crystal, symmetry, case, measured, method, V/N [Å³/atom]
sellaite (MgF2), -, -, volume = 10.87 Å³/atom (diffraction), revPBE+D3, 11.3
L12 FeNi3, Pm-3m, -, volume = 11.14 Å³/atom (diffraction), PBE0, 11.2
MgCu2-type CaAl2, -, -, volume = 21.49 Å³/atom (diffraction), r2SCAN+D3, 20.8
L12 ScRh3, -, -, volume = 14.83 Å³/atom (diffraction), LAK, 15.6
zircon-type LuPO4, I41/amd, -, volume = 11.45 Å³/atom (diffraction), DFT (PBEsol), 11.4
columbite CoNb2O6, -, -, volume = 11.32 Å³/atom (diffraction), DFT (PBEsol), 11.0
tetragonal spinel LiZnNbO4, -, -, volume = 11.09 Å³/atom (diffraction), r2SCAN meta-GGA, 11.0
L12 YPt3, Pm-3m, -, volume = 16.93 Å³/atom (diffraction), LAK, 18.1
Fe2B2O5, P-1, -, -, DFT (PBE), 9.9
paramelaconite (Cu4O3), -, -, volume = 12.09 Å³/atom (diffraction), DFT (PBEsol), 11.8
Na2Zn3(SeO3)4, C2/c, -, "volume = 14.16 Å³/atom (293 K, diffraction)", MS2, 14.3
L12 Cu3Au, Pm-3m, -, volume = 13.08 Å³/atom (diffraction), MS2, 12.8
BiVO2(SeO3)2, P21/c, -, "volume = 13.71 Å³/atom (293 K, diffraction)", r2SCAN+rVV10, 13.5
B2 TiNi, Pm-3m, -, TiNi (P21/m): volume = 13.70 Å³/atom (diffraction), r2SCAN+D3, 13.1
monazite-type SrSeO4, -, -, volume = 14.52 Å³/atom (diffraction), RPBE, 16.2
Heusler Co2FeGe, -, -, -, optB88-vdW, 11.8
cubic BAs, F-43m, -, volume = 13.63 Å³/atom (diffraction), DFT (PBEsol), 13.6
corundum-type Mg4Ta2O9, P-3c1, -, volume = 10.82 Å³/atom (diffraction), RPBE, 11.4
fluorite TbO2, Fm-3m, 4f electrons in the valence, volume = 11.81 Å³/atom (diffraction), DFT (PBE), 12.5
CsCl-type ZrIr, -, -, volume = 18.26 Å³/atom (diffraction), HSE06 hybrid DFT, 17.8
Ba3Tb2P4S16, Pbcn, -, "volume = 24.74 Å³/atom (293 K, diffraction)", PBE+D3, 24.3
cubic Y2O3, Ia-3, -, "volume = 14.90 Å³/atom (295 K, diffraction)", r2SCAN+rVV10, 14.8
zircon-type EuVO4, -, -, -, r2SCAN meta-GGA, 14.1
ottemannite Sn2S3, Pnma, -, volume = 23.28 Å³/atom (diffraction), MS2, 24.2